Q: What does r2SCAN meta-GGA give for trigonal HfNW [P31m] ((11-20) in-plane biaxial strain of +0.8%)?
A: The computed energy gap is 0.00 eV.

Task: estimate the SevenNet-l3i5 (machine-learned potential) result for monoclinic Rh2Ru3 [C2/m].
Answer: shear modulus (VRH average) 72.36 GPa and modulus of elasticity (Hill average) 199.7 GPa

Task: estimate the DFT (PBEsol) result for monoclinic Hf2N2O [Cm] (+4.5% [010]/[100] shear strain).
Answer: conduction-band effective mass 1.14 m_e

Q: What does CHGNet 0.3.0 (machine-learned potential) give for Pb2ZrTiO6 [R3m] (+1.6% biaxial strain in the (0001) plane)?
A: The energy difference ΔE with respect to the unstrained lattice is 4.463 meV atom⁻¹ and the average in-plane stress (tensile positive) is 3.143 GPa.

Experiment gives PbSe (halite, Fm-3m) a band gap of 0.26 eV (298 K).
Task: estimate the HSE06 hybrid DFT result for zinc-blende lead selenide.
Answer: computed energy gap 0.89 eV

Q: What does r2SCAN meta-GGA give for orthorhombic AuITe2 [Pmma] ((001) in-plane biaxial strain of -1.2%)?
A: The computed energy gap is 0.00 eV.

Q: What does DFT (PBEsol) give for wurtzite lithium fluoride (+2% (11-20) biaxial strain, out-of-plane dimension fixed)?
A: The average nearest-neighbour interatomic distance is 1.887 Å, the minimum distance from Li to its nearest neighbors is 1.887 Å and the maximum first-shell Li–neighbour separation r_max is 1.898 Å.

Task: estimate the r2SCAN meta-GGA result for trigonal NbS3Se3Sn2 [P3m1].
Answer: computed energy gap 0.00 eV

Task: estimate the PBE+U result for NaMnSi2O6 [C2/c].
Answer: formation energy from the elements -2.79 eV per atom

Q: What does DFT (PBE) give for trigonal Cd3HgS3Se [P3m1]?
A: The volume per atom is 27.2 A^3/atom.

Task: estimate the revTPSS result for tetragonal ordered MgS0.8Se0.2 [I4/mmm] (remark: doubtful).
Answer: conduction-band effective mass 0.34 m_e

In experiments on unstrained MoSi2 (I4/mmm), the highest zone-centre phonon is 440 cm⁻¹ (Raman scattering).
Q: What does PET-OMat-S (machine-learned potential) give for beta-MoSi2 [P6222] (+3% biaxial strain in the (0001) plane) (remark: without LO-TO splitting)?
A: The highest optical phonon frequency at Γ is 414 1/cm.